DFT results

As measured, ZnAl2Se4 (I-4) has a volume of 23.58 Å³/atom (diffraction). According to HSE06, spinel ZnAl2Se4 has an average volume per atom of 21.2 Å³/atom. At the HSE06+D3(BJ) level, a neutral molybdenum vacancy (V_Mo) (site 1 of 2) in orthorhombic NbMo2ReS8 [Pmm2, #25] (24-atom cell) shows a near-Fermi-level density of states (DOS, window half-width ≈ 0.4 eV) of 0.439 states/eV per atom. At the PET-OMat-S (machine-learned potential) level, the (001) surface of monoclinic Sr2Ag [C2/m, #12] (7.5 Å film) shows a surface energy per unit area of 0.29 J m-2. According to r2SCAN+D3(BJ), S substituting for Cl in ReCl2Br2 [Immm] (1 in 12) has an a-axis lattice constant of 6.682 Å, a lattice parameter b of 7.998 Å, a lattice constant c of 9.289 Å, a mean separation between the doped site and its nearest neighbour (NN) of 2.118 Å and a ΔV_atom/V_atom of -0.321 %. According to PBEsol, monoclinic ScInCrF6 [C2, #5] has a largest atomic spin magnetic moment of 3.200 Bohr magnetons. At the r2SCAN level, Hg5Se3Te2 [Imm2] shows an average volume per atom of 31.8 Å³/atom. At the r2SCAN level, orthorhombic NiCo2Si2 [Pmma, #51] shows an average volume per atom of 11.3 Å³/atom. At the TM level, tetragonal Ti2CoCu2 [I4/mmm, #139] shows a near-Fermi-level density of states (DOS, window half-width ≈ 0.4 eV) of 0.992 states/eV per atom. According to SCAN+rVV10, the (100) surface of SrCaZnP2 [Cmc21] (8.2 Å film) has a VBM depth below vacuum of 3.83 eV. According to PET-OMat-S (machine-learned potential), the (100) surface of tetragonal Ag4Al5 [I4/mmm, #139] (12.8 Å film) has a surface energy per unit area of 0.77 J m-2. At the PBEsol level, monoclinic Rh3Ni7 [C2/m, #12] shows a total magnetic moment per atom of 0.64 μB/atom. At the r2SCAN level, the (100) surface of monoclinic CoNi4Cu5 [C2/m, #12] (18.6 Å film) shows a ⟨d_NN⟩ of 2.434 Å, a vertical distance between the film's topmost and bottommost nuclei of 17.29 Å and a shortest interatomic distance d_min of 2.323 Å. Experimentally, Li2O (Fm-3m) has a volume of 8.22 Å³/atom (diffraction). According to optB88-vdW, anticotunnite Li2O has an average volume per atom of 7.9 Å³/atom. According to r2SCAN+SOC, zinc at the indium position (Zn_In) in cubic Hf6In2S [Fm-3m, #225] (1 in 8) has a ΔE_sub of 1.01 eV. In experiments on undoped BaO (Fm-3m), the band gap is 3.9 eV. At the HSE06 level, titanium at the barium position (Ti_Ba) in B8 BaO (1 in 18) shows a calculated widest DOS gap near the Fermi level E_F of 2.664 eV and a calculated highest occupied to lowest unoccupied eigenvalue gap of 1.234 eV. According to HSEsol, the (100) surface of monoclinic MgZrTiO5 [C2/m, #12] (10.0 Å film) has a calculated bandgap energy of 4.38 eV. According to HISS, the (100) surface of orthorhombic AgCuF3 [Pnma, #62] (8.3 Å film) (remark: doubtful) has an electron affinity (EA) of 4.19 eV. At the HSE12s level, the (110) surface of tetragonal TaAu4 [I4/mmm, #139] (8.2 Å film) shows an electron work function of 4.62 eV. According to r2SCAN+SOC, a neutral Hf-on-V antisite in HfTaV2Ge2 [P4mm] (24-atom cell, from the pure elements) (remark: doubtful: it includes the strain energy of another functional's geometry) has a defect formation energy of 0.64 eV. At the LDA level, In2PSb [C2] (remark: doubtful: it includes the strain energy of another functional's geometry) shows an E_f of -0.13 eV per atom. According to LAK, tetragonal Hf2Ir [I4/mcm, #140] has a near-Fermi-level density of states (DOS, window half-width ≈ 0.4 eV) of 0.799 states/eV per atom. According to PBEsol, the (010) surface of barytocalcite BaCaC2O6 (5.2 Å film) has a surface energy per unit area of 0.73 J m-2. According to HSE06, tetragonal Be4SeTe3 [P-4m2, #115] has a calculated widest DOS gap near the Fermi level E_F of 2.656 eV and a calculated highest occupied to lowest unoccupied eigenvalue gap of 2.656 eV. At the HISS level, the (100) surface of Ti2IrSi2 [P4/mbm] (9.1 Å film) shows an electron work function of 4.36 eV. At the HSE06 level, a neutral aluminum vacancy (V_Al) (site 3 of 4) in monoclinic In3GaAl4N8 [Pm, #6] (32-atom cell) (remark: doubtful: the moment doesn't fit the electron count, so bands are partly filled on this k-mesh) shows a calculated widest DOS gap near the Fermi level E_F of 0.581 eV, a calculated highest occupied to lowest unoccupied eigenvalue gap of 0.000 eV, a M_tot per cell of 2 Bohr magnetons and a largest atomic spin magnetic moment of 0.571 Bohr magnetons. According to PET-OMat-S (machine-learned potential), monoclinic EuGa [C2/m, #12] has an E_f of -0.50 eV per atom. At the r2SCAN+D3(BJ)-ATM level, neutral antisite lanthanum on the platinum sublattice (La_Pt) in hexagonal SrLaPt2P2 [P6_3/mmc, #194] (48-atom cell, from the pure elements) shows a defect formation energy of 2.49 eV. According to PBEsol, rhombohedral Ra2AsI [R-3m, #166] has a m_e* of 0.44 m0. Experiment gives AgGaS2 (Pna21) a band gap of 2.7 eV (nanostructure, 295 K, optical absorption). According to HSE06, orthorhombic AgGaS2 has a calculated min. direct gap of 2.370 eV. According to HSE06, the (110) surface of IrCo2Al [P4/mmm] (3.7 Å film) has an electron work function of 4.43 eV. According to PBEsol, P substituting for O (4-fold site) in post-perovskite MgGeO3 [Cmcm] (1 in 18) (remark: doubtful) has a M_tot per cell of 1 Bohr magnetons and a largest atomic spin magnetic moment of 0.360 Bohr magnetons. According to r2SCAN, the (100) surface of HgTlCl [P4/nmm] (8.7 Å film) has a surface energy per unit area of 0.19 J m-2.